DFT results

With MACE-MPA-0 (machine-learned potential), we obtain for WCr3N4 (space group P-6m2) a shear modulus (VRH average) of 132.6 GPa, a Hill-averaged Young's modulus of 343.6 GPa, an elastic stiffness c11 of 459.9 GPa, an elastic stiffness c12 of 190.6 GPa, an elastic stiffness c13 of 178.0 GPa and an elastic stiffness c33 of 505.4 GPa. With DFT (PBEsol), we obtain for In2AlSb3 (space group I-4m2) an atomic volume of 32.8 Å³ per atom. With DFT (PBEsol), we obtain for MgZnSe2 (space group Fd-3m) a directionally averaged hole effective mass (harmonic mean) of 0.527 m_0 and an energy relative to the R-3m ordering of -0.012 meV atom⁻¹. Calculations on hexagonal diamond Si (space group P63/mmc) with SCC-DFTB (tight binding) yield an atomic volume of 20.4 Å³ per atom. When Si (Fd-3m) is measured, the volume is 20.02 Å³/atom (300 K, diffraction). Calculations on MnZnSe2 (space group P3m1) (-1.6% biaxial strain in the (11-20) plane) with BLYP yield an atomic volume of 25.7 Å³ per atom. With DFT (PBE), we obtain for CsPbClBr2 (space group P4/mmm) an electron band mass of 0.23 m_0. With DFT (PBE), we obtain for Ga3PAsSb (space group P3m1) (+1.5% biaxial strain in the (0001) plane) a calculated bandgap of 0.00 eV. Calculations on NbMoN2 (space group P-3m1) with PET-OMAD-S (machine-learned potential) yield a shear modulus (VRH average) of 201.6 GPa, a Hill-averaged Young's modulus of 502.5 GPa, an elastic stiffness c11 of 514.6 GPa, an elastic stiffness c12 of 210.2 GPa, an elastic stiffness c13 of 206.0 GPa and an elastic stiffness c33 of 725.0 GPa. Calculations on a 2D sheet of Hf4ZrSe10 (+1.2% biaxial strain in its plane) with DFT (r2SCAN) yield a VBM depth below vacuum of 6.06 eV. Calculations on Li2CuW2O8 (space group P-1) (+3% uniaxial strain along [100]) with DFT (r2SCAN) (remark: doubtful) yield a directionally averaged hole effective mass (harmonic mean) of 1.567 m_0. Calculations on Au2CoIn (space group P3m1) with MS2 yield a net spin moment of 0.43 μB/atom. Calculations on barium dichloride (BaCl2) (space group P-3m1) with DFT (PBE) (remark: doubtful: it includes the strain energy of another functional's geometry) yield a relative total energy (Pnma phase taken as zero) of 95.58 meV atom⁻¹. Calculations on Ga2AlN3 (space group Cmc21) (-2.4% biaxial strain in the (001) plane) with DFT (PBEsol) yield a directionally averaged hole effective mass (harmonic mean) of 0.601 m_0, an energy difference ΔE with respect to the unstrained lattice of 18.63 meV atom⁻¹ and an average of the two in-plane principal stresses (tension taken as positive) of -11.51 GPa. With DFT (r2SCAN), we obtain for lithium hexafluoromanganate(IV) (Li2MnF6) (space group P-31m) (remark: doubtful: it includes the strain energy of another functional's geometry) a relative total energy (P-3m1 phase taken as zero) of -14.22 meV atom⁻¹. Calculations on Ga3AlN4 (space group Pmm2) with CHGNet 0.3.0 (machine-learned potential) yield an atomic volume of 11.4 Å³ per atom. Calculations on NbPt3S6Se2 (space group P2/m) (at 8 GPa) with PBE+D3(BJ) (remark: doubtful) yield an electronic density of states near the Fermi level (within about 0.4 eV) of 0.365 states/eV per atom.